When BaCaMnO4 [I4mm] is calculated with mBJ, the highest spin moment of any atom is 2.496 μB.

When Ba2Pd4As3Sb [P-4m2] is calculated with DFT-PBEsol, the ΔHf is -0.78 eV/atom.

When TiNb3Se8 [P-3m1] is calculated with HSE06+D3(BJ) (remark: doubtful: it includes the strain energy of another functional's geometry), the ΔHf is -0.99 eV/atom.

In experiments on Nb3Al (Pm-3n), the band gap is 0 eV (a metal, no gap). When A15 Nb3Al [Pm-3n] is calculated with WC, the calculated electronic band gap is 0.00 eV.

When Pd5Cu3 [I4mm] is calculated with DFT (r2SCAN), the average DOS within approximately ±0.2 eV of the Fermi level is 0.867 states/eV per atom, the Hill-averaged shear modulus GH is 55.18 GPa, the Hill-averaged Young's modulus is 149.9 GPa, the C11 is 219.4 GPa, the C12 is 158.6 GPa and the C13 is 156.3 GPa.

We ran Stillinger-Weber (force field) on Cd5HgS5Te [P3m1] and found that its C44 is 30.33 GPa, its VRH Poisson's ratio is 0.267, its aggregate compressional wave velocity VP is 4.330 km s⁻¹, its transverse acoustic velocity vT in polycrystalline form is 2.442 km s⁻¹ and its Debye temperature from elastic wave velocities is 272.2 K.

When Sc2CrIr9 [P4/mmm] is calculated with PET-OMat-S (machine-learned potential), the C44 is 170.3 GPa, the VRH Poisson's ratio is 0.262, the aggregate compressional wave velocity VP is 4.960 km s⁻¹, the transverse acoustic velocity vT in polycrystalline form is 2.818 km s⁻¹ and the Debye temperature from elastic wave velocities is 379.6 K.

We ran MACE-MPA-0 (machine-learned potential) on LiZrNiIn [P4_222] and found that its ΔHf is -0.18 eV/atom.

We ran HSE06+BSE on Na2ZrSeO6 [R-3] (-2% biaxial strain in the (0001) plane) and found that its Eb^exc of the direct-exciton ground state is 0.540 eV and its refractive index at 589 nm including excitonic effects is 2.021.

We ran r2SCAN+SOC on HfRh4In2Si [P4/mmm] (+1% biaxial strain in the (001) plane) and found that its average DOS within approximately ±0.2 eV of the Fermi level is 0.497 states/eV per atom, its energy relative to the unstrained structure is 1.794 meV per atom and its direction-averaged in-plane stress σip (positive for tension) is 1.786 GPa.

When LiMgAsO4 [I-4] is calculated with SevenNet-0 (machine-learned potential), the C44 is 31.13 GPa, the VRH Poisson's ratio is 0.311, the aggregate compressional wave velocity VP is 5.205 km s⁻¹, the transverse acoustic velocity vT in polycrystalline form is 2.728 km s⁻¹ and the Debye temperature from elastic wave velocities is 379.3 K.

We ran DFT-PBEsol on Zr3V3Ir2 [Pmm2] and found that its average DOS within approximately ±0.2 eV of the Fermi level is 0.950 states/eV per atom.

When Ag2Cr2O7 [C2/m] is calculated with DFT-PBEsol (remark: doubtful), the CBM effective mass is 1.16 m_0.

When Rb3Cs3Cd6AsP5 [P31m] (-2.25% uniaxial strain along [1-100], other dimensions held) is calculated with DFT-PBEsol, the energy relative to the unstrained structure is 4.437 meV per atom and the stress along the uniaxial loading direction (positive for tension) is -2.071 GPa.

When Sr2TeSe2 [I4/mmm] is calculated with DFT (LDA), the threshold energy for strong absorption (10 per micrometer) is 1.940 eV, the R at 589 nm is 32.82 %, the index of refraction n for 589 nm light is 3.576, the imaginary part of the refractive index at 589 nm is 0.595, the index of refraction n for 193 nm light is 1.559 and the imaginary part of the refractive index at 193 nm is 1.790.

When CsRb2IrO4 [I-4m2] is calculated with SevenNet-0 (machine-learned potential), the B0 is 26 GPa.

When LiSc4Ir2 [R-3m] is calculated with HSE03, the average DOS within approximately ±0.2 eV of the Fermi level is 0.764 states/eV per atom.

Experimentally, In0.75Ga0.25As (alloy, F-43m) at ambient pressure has a band gap of 0.57 eV (12 K, band-to-band photoluminescence peak). We ran hybrid DFT (HSE06) on ordered In0.75Ga0.25As [I4/mmm] (P = 1 GPa) and found that its calculated electronic band gap is 0.00 eV.

We ran hybrid DFT (HSE06) on SrZn5 [F-43m] (on the lattice of SrAg5) and found that its calculated electronic band gap is 0.00 eV.

Experiment gives unstrained C8H10N2O6 (P1) a volume of 9.63 Å³/atom (293 K, diffraction). We ran rVV10 on C8H10N2O6 [P1] (uniaxial strain ε = +1.2% along [100]) and found that its atomic volume is 9.1 Å³ per atom.

When Sr2SnH8 [C2/m] is calculated with DFT (r2SCAN), the a is 9.865 Å, the unit-cell parameter b is 7.499 Å, the c-axis length is 4.621 Å, the D_calc is 3.109 g/cm3, the average nearest-neighbor distance is 2.055 Å and the conventional unit cell angle β is 109.3 degrees.

When Cr4NiGaC2 [P-6m2] (+1.5% uniaxial deformation along [11-20], cell otherwise fixed) is calculated with DFT-PBEsol, the R at 589 nm is 60.89 %, the index of refraction n for 589 nm light is 3.243, the imaginary part of the refractive index at 589 nm is 3.894, the index of refraction n for 193 nm light is 1.567 and the imaginary part of the refractive index at 193 nm is 2.827.

When Ti6MoFe [I4/mmm] is calculated with EAM (force field), the B0 is 128 GPa.

When YScTl2Se4 [P2/m] is calculated with hybrid DFT (HSE06), the ΔHf is -1.50 eV/atom.

We ran optB88-vdW on Ga5PAs4 [Imm2] and found that its atomic volume is 23.4 Å³ per atom.

We ran DFT (r2SCAN) on Mg2GdAg [I4/mmm] (P = 4.5 GPa) and found that its average DOS within approximately ±0.4 eV of the Fermi level is 0.401 states/eV per atom and its highest spin moment of any atom is 7.042 μB.

We ran DFT-PBEsol on In4AlN4As [I-4m2] and found that its atomic volume is 16.3 Å³ per atom.

When Mn2N [P-31m] is calculated with PBEsol+DMFT, the maximum long-time d-shell magnetic moment in the paramagnetic phase is 2.626 μB and the max. instantaneous d moment is 3.097 μB.

When AuInGeS4 [I-4] is calculated with WC, the directionally averaged hole effective mass (harmonic mean) is 0.348 m_0.

When LiAgInTaTe4 [P222] is calculated with hybrid DFT (HSE06) (remark: doubtful: it includes the strain energy of another functional's geometry), the ΔHf is -0.29 eV/atom.

We ran rev-vdW-DF2 on Se3Te2 [Cc] ((001) biaxial strain, ε = +3.6%) and found that its directionally averaged hole effective mass (harmonic mean) is 0.798 m_0 and its direction-averaged in-plane stress σip (positive for tension) is 0.331 GPa.

We ran vdW-DF2 on Rb2GeBr2I2 [I4/mmm] (remark: doubtful: it includes the strain energy of another functional's geometry) and found that its ΔHf is -1.57 eV/atom.